{"compound": "Mn3Pt7", "space_group": "Cmmm", "method": "r²SCAN", "density [g/cm^3]": 17.02, "energy relative to the most stable decomposition products [meV per atom]": 6, "atomization energy per atom [eV per atom]": 5.50, "total DOS at the Fermi energy [per eV per atom]": 0.60}
{"compound": "Sm₂(CN₂)₃", "space_group": "C2/m", "method": "r2SCAN+rVV10", "volume per atom [Å3/atom]": 13.4}
{"compound": "TbZnGe(112̄8) surface", "space_group": "P6₃/mmc", "method": "r²SCAN", "E_vac − E_F [eV]": 3.87}
{"compound": "sodium metagallate (NaGaO₂)", "space_group": "Pbca", "system": "beryllium in an interstitial position", "method": "r²SCAN", "volume change on inserting one Be atom [Å^3]": 10.6, "change in total cell magnetisation on addition of one beryllium atom [Bohr magnetons]": 0.00}
{"compound": "Na₁₂Co₄NbO₄(CO₃)₄(PO₄)₃", "space_group": "P1", "method": "HSE", "ΔH_f [eV per atom]": -2.01}
{"compound": "Zn₃Ta₂O₈", "space_group": "C2/c", "method": "r²SCAN", "calculated energy band gap [eV]": 4.24, "expt.": "band gap 4.5 eV (powder, UV-Vis diffuse reflectance)"}
{"compound": "B1 lanthanum mononitride", "method": "r²SCAN", "volume per atom [Å3/atom]": 18.7, "expt.": "volume 18.30 Å³/atom (diffraction)"}
{"compound": "zirconium ruthenium phosphide (ZrRuP)", "space_group": "Pnma", "system": "(210)-oriented surface", "method": "r²SCAN", "ΔE_H₂O* (r2SCAN) [eV]": -1.00, "ΔE_NH₃* (r2SCAN) [eV]": -1.25, "ΔE_ad(H₂O) − ΔE_ad(NH₃) from DFT with r²SCAN [eV]": 0.253}
{"compound": "Sr₂Mn₂O₅", "space_group": "Pbam", "method": "r²SCAN", "volume per atom [Å3/atom]": 12.5, "expt.": "volume 12.58 Å³/atom (diffraction)"}
{"compound": "Cu2HgGeTe2Se2", "space_group": "C2", "method": "r2SCAN+rVV10", "shear modulus of elasticity [GPa]": 23, "E-modulus [GPa]": 61}
{"compound": "Pd₈B", "space_group": "Fm3̄m", "system": "spin-restricted", "method": "r²SCAN", "calculated energy band gap [eV]": 0.00}
{"compound": "Ag₇In₆", "space_group": "R3̄m", "method": "r²SCAN", "volume per atom [Å3/atom]": 20.7}
{"compound": "HgCdAsI", "space_group": "Pmma", "method": "r2SCAN+rVV10", "B_0 [GPa]": 27}
{"compound": "CuVO3", "space_group": "R3c", "method": "r²SCAN", "ΔH_f [eV per atom]": -1.85}
{"compound": "FeGa₄(110) surface", "space_group": "Im3̄m", "method": "r²SCAN", "E_vac − E_F [eV]": 4.19}
{"compound": "BeCdSi₂Sb₄", "space_group": "I4̄", "method": "the study of doping limits (r2SCAN, against HSE06's band edges)", "E_C − E_F at the n-type doping limit [eV]": 0.476, "p-type Fermi-level pinning energy above the valence-band maximum [eV]": 0.00}